Simulation summary

Q: What does r2SCAN give for SrNiSO6 [No. 149]?
A: The volume is 11 Å^3/atom.

Task: estimate the rev-vdW-DF2 result for Hf4PtSe5Te5 [P3m1].
Answer: volume 27 Å^3/atom

Q: What does r²SCAN+rVV10 give for NbCrW4CN5 [Pm]?
A: The volume is 10 Å^3/atom.

Q: What does rev-vdW-DF2 give for IrSeSO8 [Cm]?
A: The volume is 14 Å^3/atom.

Q: What does PET-OMAD-S (machine-learned potential) give for Sr2Pd2Ag [No. 71]?
A: The volume is 24 Å^3/atom.

Task: estimate the PBEsol result for CoInAl2 [No. 63].
Answer: volume 16 Å^3/atom

Task: estimate the rigid-ion Morse (force field) result for magnesium orthostannate (Mg2SnO4) [No. 164].
Answer: volume 12 Å^3/atom

Task: estimate the PET-OMat-S (machine-learned potential) result for VPdAu [No. 47].
Answer: volume 15 Å^3/atom

Q: What does rVV10 give for C24H28N2O4 [No. 15]?
A: The volume is 9 Å^3/atom.
When it is measured, the volume is 9.47 Å³/atom (173 K, diffraction).

Task: estimate the PBEsol result for SrAlB2O6 [No. 148].
Answer: volume 11 Å^3/atom

Task: estimate the PBEsol result for In8AlGaAs10 [No. 8].
Answer: volume 27 Å^3/atom

Q: What does PET-MAD-S 1.6 (machine-learned potential) give for In3HfRh8 [No. 156]?
A: The volume is 16 Å^3/atom.